DFT results

WTi3Si4 (space group Pm), at 7.5 GPa / GGA-PBE / lattice constant a: 4.901 Å / lattice constant b: 3.641 Å / lattice constant c: 6.300 Å / density: 6.496 g/cm³ / mean distance to the nearest neighbour: 2.444 Å / shortest distance from Ti to its first shell of neighbours: 2.500 Å
B3AlN2As2 (space group P3m1, No. 156) / GGA-PBEsol / lattice constant a: 3.128 Å / lattice constant c: 10.46 Å / density: 4.444 g/cm³ / mean distance to the nearest neighbour: 1.759 Å
Pt2Ti2SiGe (space group P-4m2, No. 115) / GGA-PBEsol / lattice constant a: 4.156 Å / lattice constant c: 5.885 Å / density: 9.584 g/cm³ / mean distance to the nearest neighbour: 2.538 Å / shortest distance from Pt to its first shell of neighbours: 2.522 Å / longest distance from Pt to its first shell of neighbours: 2.570 Å
IrTaSi (space group Pnma, No. 62) / GGA-PBEsol / lattice constant a: 6.371 Å / lattice constant b: 3.780 Å / lattice constant c: 7.261 Å / density: 15.24 g/cm³ / mean distance to the nearest neighbour: 2.477 Å; vs experiment: a = 6.381, b = 3.787, c = 7.268 Å (diffraction, on the paper's own axes)